First-principles data

With DFT (PBE), we obtain for Y2Sc3In2N7 in Imm2 an atomic volume of 12.9 Å³ per atom.

Calculations on BaCa2F6 in P-3m1, #164 (P-3m1 ordered phase, 17% dissimilar pairs) with PET-MAD-S 1.6+D3(BJ) (machine-learned potential) yield a ΔE relative to the P-3m1 ordered structure (33% unlike pairs) of -3.570 meV/atom.

With DFT-LDA, we obtain for InBNSb in Cm, #8 (at 1 GPa) a calculated band gap of 0.00 eV.

With DFT-LDA, we obtain for ordered MoS1.5Se0.5 in P-3m1, #164 an electron effective mass of 0.64 mₑ.

With HSE06 hybrid DFT, we obtain for CsPbClBr2 in P4/mmm (at 1.5 GPa) a calculated minimum direct band gap of 2.297 eV. In experiments on CsPbClBr2 (alloy, Pnma) at ambient pressure, the band gap is 2.59 eV.

With r2SCAN meta-GGA, we obtain for Sn3CO8 in C2 a frequency of the lowest Γ-point optical mode (negative values denote imaginary frequencies) of 66.84 1/cm.

With DFT (PBE), we obtain for LiMg2 in P6_3/mmc, #194 an atomic volume of 21.7 Å³ per atom.

Calculations on NaS in Pm-3m, #221 with DFT (PBE) yield an electronic density of states near the Fermi level (within about 0.2 eV) of 0.891 states/eV per atom and a mean carrier speed at the Fermi energy of 4.994 10⁵ m/s.